Relaxed structures from a DFT study of Mo on Pb's site in PbZrO3 (Pbam)

They can include metastable forms and reference structures, such as a clean host or a free molecule. Learned potentials proposed many of the starting structures, and made any amorphous part.

A periodic cell (MoO48Pb15Zr16, charge +4), relaxed in r2SCAN with forces of up to 0.20 eV/Å left:
80
Lattice="-5.9157 0 8.2202 5.9157 0 8.2202 0 11.8259 0" pbc="T T T"
O 0.3 2.705 1.389
O -0.012 8.94 1.631
Zr -1.399 7.422 2.032
Zr 1.418 4.562 2.078
Zr 1.503 10.367 2.246
O -0.147 5.763 2.26
O -0.02 11.776 2.453
Pb -1.746 4.379 3.928
O -1.292 1.884 4.134
O 1.586 4.05 4.052
O -1.717 7.722 4.105
O 1.566 9.866 4.125
Pb -1.477 10.48 4.123
Pb 1.207 1.462 4.218
Pb 1.805 7.328 4.191
O -2.82 11.674 5.833
O 0.018 11.772 5.753
O 2.966 11.816 5.832
O 2.87 5.992 5.859
O -2.988 5.873 5.958
O -0.052 5.858 6.096
Zr -1.479 1.389 6.188
Zr 4.397 1.39 6.209
O 3.263 3.168 6.227
Zr 1.404 4.428 6.157
Zr -1.415 7.407 6.155
Zr 1.492 10.342 6.205
O 0.185 2.771 6.349
O -0.064 8.916 6.442
O 2.942 8.851 6.547
O -3.066 8.853 6.593
O -3.055 2.688 6.836
O -4.37 0.507 8.233
O -1.088 1.016 8.223
O 4.251 1.147 8.221
Pb 1.274 1.546 8.218
Mo -4.381 2.222 8.228
Pb 4.182 4.361 8.22
O -4.209 4.574 8.223
O 1.743 4.588 8.22
Pb -1.652 4.661 8.223
O -1.696 7.021 8.22
O 4.216 6.994 8.22
Pb 1.762 7.369 8.228
Pb -4.194 7.544 8.224
Pb -1.325 10.211 8.218
Pb 4.402 10.17 8.219
O 1.341 10.77 8.22
O -3.052 2.687 9.607
O -3.061 8.861 9.846
O 2.95 8.86 9.881
O -0.054 8.906 9.991
O 0.195 2.763 10.095
Zr 4.391 1.389 10.234
O 3.266 3.175 10.216
Zr 1.491 10.341 10.236
Zr -1.472 1.386 10.26
Zr 1.405 4.429 10.284
O -0.062 5.847 10.34
Zr -1.415 7.407 10.288
O -2.993 5.88 10.483
O 2.862 6.004 10.578
O -2.824 11.683 10.625
O 2.957 11.824 10.606
O 0.015 11.766 10.69
Pb 1.212 1.463 12.222
O -1.282 1.885 12.311
Pb 1.805 7.322 12.266
O -1.713 7.717 12.336
O 1.574 9.859 12.312
Pb -1.486 10.48 12.328
O 1.589 4.051 12.39
Pb -1.745 4.383 12.516
O -0.017 11.772 13.991
O -0.145 5.757 14.183
Zr 1.502 10.361 14.19
Zr 1.421 4.554 14.367
Zr -1.398 7.417 14.411
O -0.012 8.935 14.806
O 0.302 2.701 15.059

A periodic cell (MoO48Pb15Zr16, charge +2, atomic moments summing to 1.8 μB), relaxed in r2SCAN:
80
Lattice="-5.9157 0 8.2202 5.9157 0 8.2202 0 11.8259 0" pbc="T T T"
O 0.347 2.621 1.438
O -0.065 8.925 1.626
O -0.003 0.075 1.878
Zr 1.422 4.336 1.981
O -0.068 5.782 2.117
Zr -1.385 7.346 2.068
O -1.212 1.81 4.091
O 1.534 4.082 4.056
Pb 1.787 7.288 4.082
O -1.646 7.76 4.094
O 1.306 10.141 4.06
Pb -1.769 4.402 4.239
Pb 1.208 1.499 4.305
Pb -1.255 10.287 4.354
O -3.034 5.971 5.792
O 2.857 6.022 5.797
O -0.007 0.002 5.865
O -2.84 11.744 5.858
O 2.852 0.11 5.957
O -0.081 5.841 5.993
Zr 4.319 1.472 6.081
Zr 1.44 4.452 6.142
Zr -1.553 1.444 6.174
Zr -1.445 7.359 6.176
Zr 1.536 10.345 6.155
Zr -4.392 10.392 6.167
O 0.282 2.738 6.305
O -2.656 3.182 6.261
O 3.218 3.182 6.259
O -0.211 9.043 6.273
O -3.086 8.83 6.488
O 2.885 8.841 6.48
Mo -5.408 1.095 8.215
O -1.241 1.224 8.217
O 4.447 1.299 8.215
Pb 1.213 1.474 8.217
Pb -1.676 4.404 8.221
Pb 4.216 4.354 8.217
O 1.763 4.702 8.215
O -4.002 4.794 8.217
O -1.686 7.032 8.218
O 4.123 7.021 8.216
Pb -4.221 7.439 8.221
Pb 1.816 7.39 8.24
Pb 4.476 10.099 8.231
Pb -1.267 10.296 8.222
O 1.207 10.664 8.217
O -4.365 11.22 8.215
O -3.084 8.835 9.945
O 2.896 8.857 9.941
O 0.285 2.739 10.125
O -2.656 3.184 10.167
O 3.223 3.19 10.171
O -0.205 9.037 10.158
Zr -1.554 1.45 10.262
Zr 1.442 4.451 10.294
Zr -1.445 7.356 10.26
Zr -4.389 10.396 10.269
Zr 1.534 10.351 10.282
Zr 4.32 1.477 10.351
O -0.085 5.838 10.438
O 2.85 0.117 10.472
O -0.007 0.003 10.567
O -3.039 5.974 10.645
O 2.838 6.047 10.61
O -2.844 11.751 10.575
Pb 1.206 1.497 12.135
Pb -1.253 10.283 12.085
Pb -1.775 4.418 12.221
O -1.209 1.808 12.341
O -1.646 7.766 12.34
O 1.541 4.092 12.376
Pb 1.783 7.281 12.365
O 1.306 10.14 12.373
O -0.064 5.786 14.31
Zr -1.388 7.354 14.373
O 0.006 0.081 14.546
Zr 1.42 4.338 14.458
O -0.066 8.925 14.807
O 0.345 2.626 14.994

A periodic cell (MoO48Pb15Zr16), relaxed in r2SCAN with forces of up to 0.30 eV/Å left:
80
Lattice="-5.9157 0 8.2202 5.9157 0 8.2202 0 11.8259 0" pbc="T T T"
O 0.39 2.726 1.77
O -0.138 8.932 1.784
Zr -1.453 1.457 2.021
Zr 1.463 4.5 2.107
Zr -1.435 7.383 2.056
O -0.081 5.823 2.184
O -0.042 11.764 2.448
Pb -1.766 4.494 3.958
O -1.369 1.841 4.099
O 1.604 4.022 4.119
O -1.672 7.687 4.116
O 1.333 9.984 4.122
Pb 1.145 1.459 4.152
Pb 1.8 7.421 4.162
Pb -1.19 10.361 4.21
O -0.016 0.011 5.798
O 2.937 5.878 5.815
O -2.836 5.739 5.879
O -2.831 11.662 5.934
O 0.061 5.968 5.994
Zr 4.371 1.406 6.121
O 2.927 11.806 6.081
Zr -1.603 1.451 6.194
Zr 1.395 4.436 6.172
Zr -1.435 7.336 6.182
Zr 1.511 10.335 6.168
Zr -4.383 10.394 6.157
O -3.207 8.631 6.332
O 0.029 2.866 6.374
O 3.12 3.035 6.387
O 2.735 8.702 6.396
O -0.241 9.022 6.377
O -3.166 2.682 6.854
Mo -5.007 2.618 7.985
O 5.034 1.475 8.147
O -1.131 1.085 8.222
Pb 1.215 1.519 8.19
Pb -1.722 4.431 8.228
Pb 4.215 4.401 8.166
O 1.611 4.667 8.223
O -1.759 7.048 8.24
O 4.133 7.129 8.225
Pb 1.749 7.432 8.248
Pb -4.215 7.625 8.248
Pb 4.816 10.217 8.187
O -4.631 10.456 8.218
O 1.159 10.66 8.217
O -4.153 4.624 8.261
Pb -1.21 10.276 8.264
O 3.275 3.136 10.023
O 2.796 8.753 10.044
O -0.124 8.935 10.044
O 0.288 2.696 10.133
O -2.646 3.166 10.107
O -3.109 8.747 10.069
O 2.962 0.076 10.241
Zr -1.553 1.451 10.25
Zr 1.432 4.445 10.266
Zr -1.417 7.366 10.297
Zr -4.376 10.404 10.288
Zr 1.561 10.384 10.261
O -0.088 5.793 10.441
O -2.937 11.809 10.478
O 2.905 5.927 10.594
O -0.028 11.744 10.621
O -2.98 5.93 10.693
Pb 1.171 1.557 12.249
O -1.349 1.735 12.312
O 1.738 3.992 12.316
Pb -1.796 4.387 12.328
O -1.632 7.735 12.345
O 1.37 9.954 12.311
Pb -1.168 10.376 12.265
Pb 1.805 7.5 12.371
O -0.07 11.682 14.049
O 0.186 2.718 14.314
O -0.039 5.864 14.26
Zr 1.412 4.477 14.36
Zr -1.445 7.351 14.38
O -0.158 8.912 14.662

A periodic cell (MoO48Pb15Zr16, atomic moments summing to 1.8 μB), relaxed in r2SCAN with forces of up to 0.20 eV/Å left:
80
Lattice="-5.9157 0 8.2202 5.9157 0 8.2202 0 11.8259 0" pbc="T T T"
O 0.184 2.85 1.555
O -0.118 8.987 1.693
Zr 1.43 4.417 2.013
Zr -1.412 7.354 2.062
O 0.114 0.153 2.229
O -0.049 5.86 2.16
O -1.217 1.87 4.128
O 1.538 4.122 4.067
Pb 1.801 7.294 4.104
O -1.661 7.771 4.097
O 1.341 10.084 4.068
Pb 1.205 1.477 4.24
Pb -1.783 4.345 4.166
Pb -1.205 10.26 4.311
O 0.021 0.014 5.819
O -3.025 5.975 5.827
O 2.86 6.021 5.826
O -2.872 11.761 5.886
O 2.955 0.052 6
O -0.034 5.87 6.034
Zr -4.389 10.384 6.147
Zr -1.541 1.446 6.179
O 3.252 3.2 6.155
Zr 1.453 4.426 6.154
Zr -1.437 7.34 6.164
Zr 1.572 10.36 6.156
O -2.656 3.174 6.276
O -0.209 9.043 6.284
O 0.269 2.755 6.353
O -3.098 8.808 6.468
O 2.87 8.82 6.472
O -1.202 1.19 8.219
Pb 1.239 1.482 8.212
O 4.279 1.607 8.224
Pb 4.226 4.222 8.248
Pb -1.676 4.423 8.228
O 1.781 4.619 8.222
O -4.019 4.811 8.215
O -1.722 7.037 8.21
O 4.163 7.062 8.215
Pb -4.164 7.419 8.211
Pb 1.826 7.376 8.231
Pb 4.56 10.079 8.21
Pb -1.228 10.259 8.224
O 1.186 10.694 8.2
O -4.695 11.038 8.166
Mo -5.503 1.169 8.522
O -3.073 8.838 9.922
O 2.9 8.852 9.875
O -0.151 8.986 10.031
O 0.251 2.761 10.068
O -2.706 3.166 10.128
Zr -1.542 1.483 10.262
Zr 4.332 1.465 10.337
O 3.201 3.237 10.303
Zr 1.425 4.438 10.305
Zr -1.427 7.368 10.281
Zr 1.544 10.319 10.28
Zr -4.37 10.386 10.258
O 2.899 0.05 10.43
O -0.072 5.856 10.362
O -2.873 11.799 10.489
O -3.056 6.023 10.605
O 2.829 6.066 10.589
O -0.001 11.814 10.655
Pb 1.187 1.424 12.222
Pb -1.224 10.381 12.227
O -1.238 1.911 12.321
Pb -1.775 4.333 12.323
O -1.618 7.717 12.34
O 1.407 9.952 12.316
O 1.511 4.151 12.388
Pb 1.759 7.268 12.399
O -0.046 11.751 13.849
O -0.064 5.764 14.321
Zr -1.453 1.441 14.365
Zr -1.384 7.318 14.38
Zr 1.421 4.302 14.462
O -0.102 8.931 14.749
O 0.35 2.596 14.904

A periodic cell (MoO48Pb15Zr16, charge -2, atomic moments summing to 1.8 μB), relaxed in r2SCAN with forces of up to 0.24 eV/Å left:
80
Lattice="-5.9157 0 8.2202 5.9157 0 8.2202 0 11.8259 0" pbc="T T T"
O -0.141 8.942 1.929
O 0.298 2.684 2.122
Zr 1.429 4.439 2.057
Zr -1.417 7.354 2.081
O -0.067 5.83 2.152
O -0.074 11.709 2.434
O -1.435 1.755 4.107
O 1.711 4.069 4.131
Pb 1.806 7.41 4.077
O -1.68 7.713 4.117
O 1.37 9.984 4.117
Pb -1.163 10.379 4.073
Pb 1.213 1.564 4.174
Pb -1.76 4.303 4.264
O -3.02 5.952 5.806
O -0.078 11.729 5.827
O 2.82 6.035 5.934
O -2.965 0.004 6.047
O 2.949 0.037 6.041
O -0.115 5.777 5.968
O 0.268 2.703 6.145
Zr -1.538 1.433 6.164
O -2.629 3.193 6.247
Zr 1.467 4.46 6.161
Zr -1.422 7.339 6.166
Zr -4.384 10.411 6.162
Zr 1.555 10.401 6.155
O -3.111 8.742 6.399
O 2.821 8.812 6.42
O 3.175 3.088 6.45
O -0.116 8.895 6.467
O 4.853 1.165 8.215
O -1.157 1.392 8.218
Pb 1.283 1.759 8.219
Mo -5.438 2.68 8.217
O 1.221 4.329 8.216
Pb -1.634 4.352 8.219
O -4.126 4.482 8.218
Pb 4.216 4.475 8.219
O -1.766 7.014 8.217
O 4.303 7.393 8.217
Pb -4.166 7.626 8.225
Pb 1.831 7.565 8.228
Pb 4.728 10.111 8.228
Pb -1.124 10.229 8.221
O -4.7 10.374 8.216
O 1.209 10.646 8.216
O 3.178 3.093 9.984
O -3.095 8.758 10.025
O 2.834 8.826 10.005
O -0.105 8.883 9.96
O -2.624 3.203 10.185
Zr -1.539 1.435 10.273
Zr 4.45 1.462 10.252
O 0.274 2.699 10.286
Zr 1.464 4.463 10.273
Zr -1.425 7.34 10.272
Zr -4.383 10.413 10.275
Zr 1.553 10.403 10.282
O -2.974 0.016 10.391
O 2.939 0.047 10.388
O -0.13 5.764 10.459
O 2.808 6.048 10.482
O -3.032 5.964 10.628
O -0.084 11.726 10.605
Pb -1.76 4.309 12.174
Pb 1.214 1.565 12.262
O -1.433 1.761 12.326
O 1.71 4.074 12.301
O -1.679 7.714 12.317
O 1.371 9.98 12.316
Pb 1.807 7.415 12.382
Pb -1.165 10.377 12.373
O -0.064 11.716 13.992
O 0.298 2.687 14.313
O -0.055 5.841 14.28
Zr -1.465 1.461 14.401
Zr 1.43 4.439 14.378
Zr -1.417 7.356 14.358
O -0.152 8.953 14.497

A periodic cell (MoO48Pb15Zr16, charge -4), relaxed in r2SCAN with forces of up to 0.20 eV/Å left:
80
Lattice="-5.9157 0 8.2202 5.9157 0 8.2202 0 11.8259 0" pbc="T T T"
Zr 1.336 4.431 2.018
O -0.173 8.977 1.991
Zr -1.433 7.38 2.076
O 0.392 2.593 2.168
O 0.009 5.961 2.297
O -0.035 11.701 2.429
Pb 1.776 7.373 4.018
Pb -1.185 10.459 4
O -1.397 1.656 4.101
O 1.627 4.101 4.12
O -1.693 7.731 4.14
O 1.432 9.989 4.125
Pb 1.27 1.641 4.215
Pb -1.791 4.352 4.336
O -3.012 5.913 5.812
O 2.831 6.021 5.857
O -0.058 11.71 5.91
O -0.125 5.775 5.971
Zr -1.535 1.435 6.141
O 0.208 2.732 6.126
Zr -4.386 10.414 6.148
Zr 1.583 10.407 6.149
O -2.944 11.802 6.076
O 3.06 11.752 6.081
O -2.662 3.172 6.199
Zr 1.499 4.463 6.177
Zr -1.42 7.352 6.166
O 2.99 2.929 6.272
O -3.136 8.71 6.402
O 2.81 8.777 6.467
O -0.089 8.858 6.511
O 4.911 0.952 8.218
O -1.18 1.425 8.218
Pb 1.232 1.773 8.216
Mo -5.564 2.702 8.217
Pb -1.677 4.306 8.219
O 1.134 4.259 8.216
O -4.075 4.443 8.217
Pb 4.316 4.399 8.213
O -1.787 6.999 8.217
O 4.356 7.325 8.218
Pb -4.168 7.631 8.22
Pb 1.797 7.574 8.219
O -4.703 10.335 8.216
Pb -1.077 10.267 8.217
Pb 4.715 10.271 8.223
O 1.237 10.608 8.217
O -0.087 8.855 9.924
O -3.128 8.718 10.027
O 2.813 8.78 9.967
Zr 4.495 1.534 10.191
O 2.99 2.928 10.167
O -2.659 3.179 10.233
Zr -1.535 1.436 10.296
O 0.209 2.733 10.307
Zr 1.498 4.466 10.255
Zr -1.422 7.352 10.269
Zr -4.384 10.414 10.286
Zr 1.581 10.407 10.287
O 3.06 11.75 10.355
O -2.949 11.808 10.363
O -0.129 5.772 10.459
O -0.059 11.712 10.527
O -3.019 5.919 10.618
O 2.83 6.022 10.572
Pb -1.793 4.352 12.099
Pb 1.277 1.648 12.216
O -1.4 1.665 12.334
O 1.623 4.104 12.313
O -1.694 7.729 12.295
O 1.43 9.987 12.309
Pb 1.774 7.375 12.424
Pb -1.182 10.457 12.437
O -0.032 11.704 14.003
O 0.018 5.969 14.138
O 0.395 2.594 14.267
Zr 1.338 4.432 14.415
Zr -1.432 7.38 14.361
O -0.179 8.982 14.442
Zr -1.42 1.534 14.463

A periodic cell (MoO48Pb15Zr16, charge -3, atomic moments summing to 0.9 μB), relaxed in r2SCAN with forces of up to 0.16 eV/Å left:
80
Lattice="-5.9157 0 8.2202 5.9157 0 8.2202 0 11.8259 0" pbc="T T T"
Zr 1.409 4.45 2.029
O -0.153 8.963 1.952
O 0.304 2.692 2.129
Zr -1.422 7.37 2.085
O -0.044 5.881 2.197
O -0.049 11.724 2.451
O -1.397 1.735 4.098
O 1.679 4.097 4.123
Pb 1.797 7.4 4.058
O -1.686 7.721 4.125
O 1.384 9.981 4.118
Pb -1.166 10.413 4.054
Pb 1.206 1.589 4.183
Pb -1.788 4.292 4.28
O -3.02 5.948 5.822
O -0.065 11.731 5.841
O 2.829 6.035 5.906
O 2.979 0 6.036
O -0.11 5.785 5.97
O -2.953 11.82 6.044
Zr -1.537 1.436 6.147
O 0.252 2.714 6.14
Zr 4.468 1.476 6.227
O -2.644 3.18 6.215
Zr 1.477 4.463 6.164
Zr -1.42 7.34 6.167
Zr -4.386 10.418 6.152
Zr 1.566 10.404 6.153
O 3.122 3.052 6.375
O -3.122 8.738 6.393
O 2.811 8.799 6.434
O -0.118 8.893 6.477
O 4.872 0.963 8.209
O -1.173 1.41 8.215
Pb 1.255 1.774 8.22
Mo -5.513 2.684 8.216
Pb -1.635 4.318 8.218
O 1.192 4.295 8.219
Pb 4.26 4.415 8.214
O -4.027 4.47 8.225
O -1.766 7.031 8.219
O 4.315 7.369 8.217
Pb 1.83 7.559 8.23
Pb -4.159 7.654 8.224
Pb -1.107 10.225 8.222
Pb 4.72 10.169 8.23
O -4.693 10.367 8.215
O 1.212 10.636 8.215
O -3.104 8.755 10.029
O 2.827 8.815 9.988
O -0.102 8.883 9.951
O 3.11 3.055 10.078
Zr 4.472 1.494 10.194
O -2.629 3.195 10.218
Zr -1.538 1.438 10.285
O 0.255 2.708 10.291
Zr 1.472 4.466 10.276
Zr -1.421 7.344 10.271
Zr -4.385 10.42 10.282
Zr 1.57 10.411 10.283
O -2.964 0.007 10.389
O 2.974 0.013 10.385
O -0.129 5.772 10.463
O 2.814 6.048 10.511
O -3.03 5.965 10.622
O -0.07 11.728 10.586
Pb -1.775 4.298 12.164
Pb 1.212 1.596 12.25
O -1.402 1.738 12.331
O 1.665 4.105 12.318
O -1.687 7.729 12.31
O 1.387 9.978 12.311
Pb 1.793 7.397 12.408
Pb -1.166 10.405 12.383
O -0.039 11.728 13.966
O -0.027 5.904 14.225
O 0.291 2.685 14.305
Zr 1.395 4.444 14.422
Zr -1.421 7.375 14.355
O -0.167 8.978 14.475

A periodic cell (MoO48Pb15Zr16, charge -1, atomic moments summing to 2.7 μB), relaxed in r2SCAN with forces of up to 0.12 eV/Å left:
80
Lattice="-5.9157 0 8.2202 5.9157 0 8.2202 0 11.8259 0" pbc="T T T"
O -0.132 8.927 1.923
O 0.328 2.679 2.065
Zr 1.468 4.483 2.102
O -0.073 5.807 2.127
Zr -1.417 7.343 2.078
O -0.09 11.706 2.433
O -1.39 1.788 4.093
O 1.682 4.078 4.121
Pb 1.815 7.47 4.1
O -1.678 7.693 4.114
O 1.358 9.982 4.117
Pb -1.163 10.357 4.089
Pb 1.2 1.554 4.157
Pb -1.718 4.31 4.252
O -3.032 5.957 5.835
O -0.086 11.731 5.822
O -2.971 0.019 6.017
O 2.926 0.048 6.04
O -0.133 5.764 5.967
O 2.82 6.029 5.953
Zr -1.536 1.439 6.168
Zr 4.404 1.437 6.155
O 0.271 2.705 6.157
O -2.611 3.207 6.218
Zr 1.463 4.467 6.167
Zr -1.42 7.346 6.174
Zr -4.388 10.428 6.161
Zr 1.538 10.394 6.161
O 3.18 3.087 6.447
O -3.11 8.751 6.369
O 2.817 8.81 6.392
O -0.118 8.901 6.453
O 4.883 1.18 8.216
O -1.175 1.394 8.218
Pb 1.28 1.76 8.219
Mo -5.421 2.591 8.218
Pb -1.626 4.345 8.22
O -4.163 4.361 8.218
O 1.244 4.355 8.216
Pb 4.239 4.437 8.22
O -1.76 7.035 8.217
O 4.288 7.416 8.217
Pb 1.838 7.552 8.232
Pb -4.177 7.685 8.226
Pb 4.724 10.075 8.228
Pb -1.138 10.233 8.224
O -4.681 10.355 8.216
O 1.201 10.643 8.216
O 3.183 3.094 9.987
O 2.831 8.826 10.03
O -0.103 8.887 9.972
O -3.092 8.769 10.051
O -2.605 3.217 10.215
Zr -1.536 1.441 10.269
Zr 4.403 1.437 10.278
O 0.278 2.7 10.274
Zr 1.461 4.47 10.267
Zr -1.423 7.347 10.264
Zr -4.387 10.428 10.277
Zr 1.537 10.396 10.276
O -2.981 0.033 10.421
O 2.916 0.058 10.386
O -0.149 5.75 10.46
O 2.807 6.043 10.46
O -3.045 5.97 10.598
O -0.094 11.725 10.608
Pb -1.718 4.319 12.188
Pb 1.2 1.555 12.278
O -1.387 1.794 12.341
O 1.682 4.082 12.311
O -1.677 7.694 12.319
O 1.36 9.98 12.315
Pb 1.815 7.477 12.367
Pb -1.166 10.355 12.36
O -0.081 11.713 13.993
Zr 1.469 4.482 14.334
O -0.061 5.817 14.303
O 0.328 2.681 14.37
Zr -1.417 7.344 14.361
O -0.143 8.937 14.5

A periodic cell (MoO48Pb15Zr16, charge +1, atomic moments summing to 1 μB), relaxed in r2SCAN with forces of up to 0.18 eV/Å left:
80
Lattice="-5.9157 0 8.2202 5.9157 0 8.2202 0 11.8259 0" pbc="T T T"
O 0.283 2.631 1.49
O -0.088 8.956 1.619
O 0.015 0.05 1.949
Zr 1.388 4.315 1.981
Zr -1.389 7.378 2.04
O -0.078 5.791 2.076
O -1.204 1.799 4.104
O 1.502 4.08 4.053
Pb 1.795 7.309 4.122
O -1.625 7.747 4.086
O 1.313 10.125 4.066
Pb -1.805 4.441 4.193
Pb 1.202 1.51 4.299
Pb -1.232 10.3 4.337
O -3.025 5.953 5.785
O 2.884 5.974 5.761
O -2.808 11.716 5.848
O 0.017 0.007 5.867
O 2.904 0.073 5.971
O -0.049 5.883 6.005
Zr 4.347 1.505 6.094
Zr 1.426 4.457 6.144
Zr -1.557 1.452 6.174
O 3.187 3.18 6.213
Zr -1.456 7.36 6.169
Zr -4.369 10.382 6.155
Zr 1.557 10.357 6.152
O 0.269 2.744 6.325
O -2.687 3.16 6.274
O -0.233 9.055 6.275
O 2.805 8.754 6.394
O -3.104 8.794 6.472
Mo -5.434 0.982 8.216
O -1.221 1.204 8.217
O 4.359 1.372 8.216
Pb 1.218 1.48 8.217
Pb 4.214 4.332 8.217
Pb -1.718 4.397 8.218
O 1.762 4.688 8.217
O -4.025 4.791 8.217
O -1.707 7.029 8.218
O 4.078 7.01 8.216
Pb -4.217 7.418 8.218
Pb 1.786 7.447 8.222
Pb -1.251 10.295 8.219
Pb 4.597 10.32 8.216
O 1.219 10.617 8.216
O -4.321 11.134 8.216
O -3.103 8.796 9.962
O 2.811 8.761 10.038
O 0.271 2.743 10.108
O -2.686 3.162 10.155
O 3.191 3.184 10.221
O -0.23 9.052 10.158
Zr -1.559 1.454 10.26
Zr 4.347 1.506 10.339
Zr 1.426 4.458 10.29
Zr -1.456 7.36 10.266
Zr -4.369 10.383 10.278
Zr 1.557 10.358 10.281
O -0.054 5.877 10.429
O 2.9 0.079 10.461
O 0.015 0.007 10.565
O -3.027 5.954 10.649
O -2.811 11.719 10.586
O 2.879 5.982 10.667
Pb 1.2 1.51 12.133
Pb -1.231 10.3 12.096
Pb -1.805 4.447 12.246
O -1.206 1.798 12.328
Pb 1.796 7.306 12.319
O -1.627 7.748 12.348
O 1.506 4.083 12.38
O 1.314 10.128 12.366
O -0.079 5.789 14.353
Zr -1.389 7.378 14.395
O 0.015 0.048 14.485
Zr 1.388 4.314 14.454
O -0.09 8.957 14.814
O 0.283 2.63 14.939

A periodic cell (MoO48Pb15Zr16, charge +1, atomic moments summing to 2.7 μB), relaxed in r2SCAN with forces of up to 0.15 eV/Å left:
80
Lattice="-5.9157 0 8.2202 5.9157 0 8.2202 0 11.8259 0" pbc="T T T"
O 0.339 2.622 1.597
O -0.065 8.9 1.617
O -0.082 11.802 1.751
Zr 1.41 4.322 1.993
O -0.061 5.79 2.121
Zr -1.387 7.34 2.054
O -1.201 1.763 4.094
O 1.529 4.086 4.065
Pb 1.796 7.315 4.075
O -1.632 7.761 4.087
O 1.269 10.171 4.054
Pb -1.792 4.424 4.187
Pb 1.205 1.542 4.322
Pb -1.228 10.28 4.34
O -3.022 5.967 5.773
O 2.866 6.005 5.779
O -2.848 11.745 5.83
O -0.014 0.002 5.905
O 2.856 0.112 6.004
O -0.063 5.862 6.01
Zr 4.334 1.483 6.093
Zr 1.43 4.46 6.147
Zr 1.533 10.359 6.14
Zr -1.571 1.445 6.173
O 3.206 3.193 6.181
Zr -1.445 7.36 6.171
Zr -4.371 10.393 6.214
O 0.275 2.74 6.304
O -2.657 3.186 6.258
O -0.221 9.044 6.266
O -3.099 8.792 6.443
O 2.852 8.815 6.448
Mo -5.426 1.093 8.217
O -1.249 1.214 8.217
Pb 1.204 1.435 8.215
O 4.378 1.618 8.216
Pb 4.207 4.239 8.215
Pb -1.699 4.402 8.217
O 1.779 4.651 8.217
O -4.021 4.781 8.217
O -1.702 7.034 8.217
O 4.108 7.05 8.217
Pb -4.229 7.43 8.218
Pb 1.814 7.449 8.218
Pb 4.52 10.114 8.219
Pb -1.286 10.318 8.217
O 1.212 10.621 8.216
O -4.189 11.042 8.217
O -3.097 8.793 9.992
O 2.855 8.819 9.983
O 0.278 2.738 10.129
O -2.655 3.189 10.175
O -0.219 9.042 10.167
Zr -4.37 10.394 10.22
Zr -1.572 1.446 10.261
Zr 4.334 1.483 10.34
O 3.21 3.196 10.253
Zr 1.431 4.46 10.286
Zr -1.445 7.359 10.263
Zr 1.533 10.359 10.294
O 2.853 0.116 10.427
O -0.067 5.857 10.422
O -0.017 0 10.528
O -2.852 11.75 10.606
O -3.024 5.969 10.661
O 2.863 6.009 10.653
Pb 1.203 1.544 12.11
Pb -1.226 10.281 12.094
Pb -1.79 4.429 12.25
O -1.201 1.764 12.339
O -1.631 7.76 12.347
O 1.532 4.088 12.368
Pb 1.796 7.314 12.365
O 1.27 10.172 12.379
O -0.06 5.789 14.31
Zr 1.41 4.322 14.441
Zr -1.387 7.34 14.38
O -0.082 11.801 14.682
O 0.336 2.622 14.834
O -0.065 8.899 14.817

A periodic cell (MoO48Pb15Zr16, charge +3, atomic moments summing to 0.9 μB), relaxed in r2SCAN:
80
Lattice="-5.9157 0 8.2202 5.9157 0 8.2202 0 11.8259 0" pbc="T T T"
O 0.46 2.524 1.422
O -0.053 8.927 1.597
O -0.072 0.011 1.717
O -0.071 5.763 2.108
Zr -1.376 7.35 2.065
O 1.294 10.15 4.042
O -1.19 1.78 4.072
O 1.527 4.079 4.057
Pb 1.788 7.282 4.113
O -1.653 7.755 4.095
Pb -1.756 4.41 4.206
Pb 1.205 1.524 4.328
Pb -1.304 10.285 4.374
O -3.047 5.973 5.792
O 2.867 6.009 5.802
O -2.856 11.748 5.808
O -0.022 11.816 5.886
O 2.835 0.101 5.972
O -0.074 5.851 5.998
Zr 4.286 1.454 6.085
Zr 1.44 4.452 6.14
Zr -4.405 10.399 6.127
Zr -1.561 1.441 6.169
O -2.633 3.193 6.244
Zr -4.463 4.356 6.233
Zr -1.452 7.35 6.179
Zr 1.51 10.335 6.161
O 0.287 2.732 6.293
O 3.227 3.176 6.251
O -0.224 9.038 6.266
O 2.869 8.824 6.452
O -3.092 8.877 6.51
Mo -5.388 1.122 8.217
O -1.242 1.248 8.217
O 4.476 1.399 8.217
Pb 1.189 1.46 8.215
Pb -1.662 4.386 8.219
Pb 4.196 4.374 8.216
O 1.779 4.692 8.217
O -3.991 4.779 8.217
O -1.699 7.039 8.217
O 4.12 7.024 8.217
Pb -4.239 7.446 8.218
Pb 1.811 7.387 8.225
Pb 4.428 10.097 8.22
Pb -1.281 10.286 8.218
O 1.216 10.626 8.217
O -4.163 11.593 8.217
O -3.09 8.879 9.925
O 2.874 8.831 9.977
O 0.292 2.729 10.141
O -2.63 3.197 10.189
O 3.231 3.179 10.185
Zr -4.461 4.357 10.204
O -0.221 9.034 10.168
Zr -1.562 1.444 10.265
Zr 4.286 1.454 10.349
Zr 1.442 4.452 10.295
Zr -1.451 7.349 10.257
Zr 1.509 10.336 10.274
Zr -4.405 10.399 10.306
O -0.076 5.847 10.435
O 2.833 0.105 10.459
O -0.024 11.816 10.548
O -3.049 5.974 10.644
O 2.86 6.019 10.623
O -2.86 11.753 10.629
Pb 1.203 1.524 12.105
Pb -1.306 10.285 12.061
Pb -1.755 4.418 12.236
Pb 1.787 7.279 12.328
O -1.652 7.756 12.339
O -1.19 1.78 12.362
O 1.53 4.083 12.377
O 1.294 10.151 12.391
O -0.07 5.764 14.324
Zr -1.377 7.352 14.372
O -0.072 0.011 14.716
O -0.053 8.925 14.838
O 0.454 2.526 15.009
